Calculated properties

Rh3Zr [R-3m] was studied in DFT (r2SCAN), where its theoretical band gap equals 0.00 eV.

Measurements on unstrained NbSe2 (2H, P63/mmc) find a band gap of 0 eV (a metal, no gap). 2H-NbSe2 [P6_3/mmc] (under biaxial strain of +3% in the (0001) plane) was studied in HSE06+D3(BJ), where its theoretical band gap equals 0.00 eV.

Within TM, AlGaNP [R3m] (under biaxial strain of +0.5% in the (0001) plane) is found to have a theoretical band gap of 0.00 eV.

Cs2LiAlCl6 [Fm-3m] (at 1 GPa) was studied in hybrid DFT (HSE06), where its theoretical band gap equals 5.37 eV.

Within hybrid DFT (HSE06), AgNO3 [R-3c] (sheared by +1.5% between the [0001] and [11-20] axes) is found to have a theoretical band gap of 3.36 eV.

PdBaAs2 [Cmcm] (lattice parameters set to BaPdSb2 values) was studied in hybrid DFT (HSE06), where its theoretical band gap equals 0.00 eV.

Within BLYP, SrPdMg [P-6m2] is found to have a theoretical band gap of 0.00 eV.

In the lab, unstrained CdS (P63mc) shows a band gap of 2.4 eV (295 K). wurtzite CdS [P63mc] (+0.75% shear strain between [0001] and [1-100]) was studied in hybrid DFT (HSE06), where its theoretical band gap equals 1.99 eV.

Within hybrid DFT (HSE06), Sc4As3Se [Cmmm] (lattice parameters set to Sc4Sb3Se values) is found to have a theoretical band gap of 0.00 eV.

ScYC [P2/m] was studied in HSE12s, where its theoretical band gap equals 0.00 eV.

Within DFT-PBEsol, PdTiSi [F-43m] is found to have a theoretical band gap of 0.82 eV.

Within r2SCANh, Cu2YLaO4 [P-3m1] is found to have a theoretical band gap of 3.69 eV.

TiSiC2 [P3m1] (-3% axial strain along [0001] at fixed cross-section) was studied in GLLB-SC, where its theoretical band gap equals 2.09 eV.

Within GW (G0W0 from HSE06), CaSr2O3 [P-3m1] is found to have a theoretical band gap of 5.71 eV.

Experiment gives unstrained SnPt (B8_1, P63/mmc) a band gap of 0 eV (a metal, no gap). Within HISS, hexagonal SnPt (under biaxial strain of +1.5% in the (0001) plane) is found to have a theoretical band gap of 0.00 eV.

Within hybrid DFT (HSE06), RhIrBaO6 [P312] (remark: doubtful) is found to have a theoretical band gap of 0.47 eV.

Within r2SCAN+D3(BJ)-ATM, Au2BeGeO4 [I-4] is found to have a theoretical band gap of 0.00 eV.

Within HISS, Sc6InN7 [Immm] is found to have a theoretical band gap of 1.99 eV.

Within HSEsol, Ga5P4Sb [Cm] is found to have a theoretical band gap of 1.41 eV.

Within GFN1-xTB (tight binding), rhombohedral MoS2 (+2% axial strain along [1-100] at fixed cross-section) (remark: doubtful: it relaxed to a cell whose proportions differ from the given one's by over 8%) is found to have a theoretical band gap of 0.92 eV.

Within WC, GaAu2Zr [Fm-3m] is found to have a theoretical band gap of 0.00 eV.

Ca3PbS4 [P4/mmm] was studied in DFT (r2SCAN), where its theoretical band gap equals 1.49 eV.

Measurements on unstrained Ga2MnS4 (I-4) find a band gap of 3.75 eV (single crystal, along c, spectroscopic ellipsometry). Within hybrid DFT (HSE06), defect chalcopyrite Ga2MnS4 (+3% biaxial (001) strain at constant perpendicular cell length) is found to have a theoretical band gap of 3.09 eV.

Within CAM-B3LYP, TiMg2O4 [P-3m1] is found to have a theoretical band gap of 9.37 eV.

In experiments on unstrained InSb (cubic, F-43m), the band gap is 0.18 eV (300 K). Within PBE0, wurtzite InSb (uniaxial strain ∥ [0001]: +0.75%) is found to have a theoretical band gap of 0.91 eV.

SrBa2SeO6 [Fm-3m] was studied in evGW0@PBEsol, where its theoretical band gap equals 5.12 eV.

As measured, MgTe (zincblende, F-43m) has a band gap of 3.4 eV (direct, low temperature). MgTe [P4_2/mnm] was studied in GW (G0W0 from r2SCAN), where its theoretical band gap equals 4.04 eV.

Within r2SCAN+rVV10, PbSn3Cs4Sb4 [P3m1] (under biaxial strain of -1.6% in the (10-10) plane) is found to have a theoretical band gap of 0.43 eV.

Within hybrid DFT (HSE06), ordered Cs0.5Li0.5Cl [P4/nmm] is found to have a theoretical band gap of 6.38 eV.

Within hybrid DFT (HSE06), K2ThPbSeS3 [Pm] is found to have a theoretical band gap of 2.52 eV.

Experimentally, YVO4 (I41/amd) has a band gap of 3.8 eV. Within PBE0-1/3+SOC, scheelite-type YVO4 [I41/a] is found to have a theoretical band gap of 6.21 eV.

Within hybrid DFT (HSE06), Ga6InP4Sb3 [Cm] is found to have a theoretical band gap of 0.73 eV.